Calculated properties

[MACE-MPA-0+D3(BJ) (machine-learned potential)] Al4NPAs2 (I-4) (remark: without LO-TO splitting): top zone-centre optical mode = 558 1/cm
[r2SCAN+rVV10] AgAuPdSn (Pm): DOS within ~0.2 eV of E_F = 0.359 states/eV per atom
[PBEsol] In3N2P (P3m1): volume per atom = 18.4 Å3/atom
[r2SCAN] PbCd5S2Se4 (Cm), under uniaxial strain of +1.5% in the [010] direction: volume per atom = 29.3 Å3/atom
[LDA] ScInAlN3 (Cc): volume per atom = 12.8 Å3/atom
[PBE] ZrW5N6 (P-31m): DOS within ~0.4 eV of E_F = 0.434 states/eV per atom
[PBE] zircon-type lutetium vanadate (I41/amd), [001] axis strained by +4.5%, remaining dimensions unchanged (remark: without LO-TO splitting): top zone-centre optical mode = 850 1/cm; vs lab value: unstrained LuVO4 (I41/amd): highest zone-centre phonon 900 cm⁻¹ (single crystal, polarized micro-Raman spectroscopy)
[PW91+SOC] cubic cuprous telluride (remark: doubtful): DOS within ~0.2 eV of E_F = 0.051 states/eV per atom
[PBE] WCrN2 (P3m1): net magnetic moment μ = 0.46 Bohr magnetons per atom
[PBEsol] Ta2Ir (I4/mcm) (remark: doubtful: it includes the strain energy of another functional's geometry): formation energy = -0.41 eV/atom
[HSE06] W2S3Te (P-3m1), P3m1 site ordering, fraction of unlike pairs = 5%: calculated band gap = 0.71 eV
[PBE] dilithium peroxide (P42/mmc) (remark: doubtful: it includes the strain energy of another functional's geometry): formation energy = -1.12 eV/atom; vs lab value: Li2O2 (P63/mmc): formation enthalpy -634.3 kJ/mol, or -1.644 eV/atom (298.15 K)
[PBEsol] germanium(II) sulfide (R3m), -4.5% (0001) biaxial strain: volume per atom = 18.5 Å3/atom; vs lab value: unstrained GeS (Pnma): volume 20.48 Å³/atom (diffraction)
[LDA] FeTaTe4 (P2/m): net magnetic moment μ = 0.17 Bohr magnetons per atom
[r2SCAN0] CuAu-I-type Ga2SbAs: calculated minimum direct band gap = 1.246 eV; vs lab value: GaAs0.5Sb0.5 (alloy, F-43m): band gap 0.81 eV
[PET-OMAD-S (machine-learned potential)] Al2NP (P3m1), under uniaxial strain of +2.4% in the [1-100] direction: lowest zone-center optical phonon frequency (negative if imaginary) = 144.6 1/cm
[PBE0@PBE] gallium(II) telluride, 2D slab, cell parameters taken from GaSe: calculated minimum direct band gap = 3.606 eV
[MACE-MPA-0 (machine-learned potential)] In2NAs (Pmn21), +3.6% biaxial strain in the (001) plane, other dimensions held: lowest zone-center optical phonon frequency (negative if imaginary) = 50.68 1/cm
[LDA] SnTiO2Se (Pmm2) (remark: doubtful): lattice parameter a = 3.683 Å, lattice constant c = 4.390 Å, mean NN distance = 2.114 Å
[MACE-MPA-0 (machine-learned potential)] TiTa2NbCo8 (P3m1): formation energy = -0.23 eV/atom
[GW (G0W0 from PBE)] Pb2ScTaO6 (P4/mmm): calculated minimum direct band gap = 2.873 eV
[PBE] ScInN2 (R-3m), at p = 2 GPa: volume per atom = 12.2 Å3/atom
[GFN1-xTB (tight binding)] Al5P2As3 (I-4m2), +2% uniaxial strain along [100], other dimensions held: energy relative to the unstrained structure = 3.071 meV atom⁻¹, uniaxial stress σ (positive in tension) = 2.232 GPa
[MACE-MPA-0 (machine-learned potential)] KLaZr2O6 (P4/mmm): elastic modulus C44 = 61.69 GPa, ν_H = 0.292, longitudinal acoustic velocity (polycrystalline average) = 7.196 km/s, transverse acoustic velocity v_T in polycrystalline form = 3.902 km/s, θ_D from elastic constants = 531.1 K
[WC] Bi2FeAlO6 (R3): net magnetic moment μ = 0.50 Bohr magnetons per atom
[PBEsol] NaCuO (P4/mmm) (remark: doubtful): lattice constant c = 3.589 Å
[PBE+SOC] ScTaIn2As2 (F222): DOS within ~0.2 eV of E_F = 0.467 states/eV per atom
[PBE] CsGeI2Br (Pmmm): harmonic mean of the directional hole effective masses = 0.362 m_e
[PET-OMat-S (machine-learned potential)] Ge2Bi2Te5 (Cm): lowest zone-center optical phonon frequency (negative if imaginary) = -70.24 1/cm
[rev-vdW-DF2] WMo3O12 (Pm), +1% (001) biaxial strain: energy relative to the unstrained structure = 1.918 meV atom⁻¹, average in-plane stress (tensile positive) = 2.453 GPa
[r2SCAN+D3(BJ)] orthorhombic silicon(IV) selenide (Ibam), +3% (100) biaxial strain: lattice parameter a = 5.835 Å, lattice constant c = 6.014 Å, crystallographic density D_x = 3.536 g/cc, mean NN distance = 2.293 Å, minimum first-shell distance around Si = 2.293 Å, d_max from Si to its first coordination shell = 2.293 Å; vs lab value: SiSe2 (Ibam): a = 5.998, b = 9.669, c = 5.851 Å (diffraction, on the paper's own axes); unstrained SiSe2 (Ibam): density 3.65 g/cm³
[PBEsol] Ba2Sn3 (Immm): calculated band gap = 0.00 eV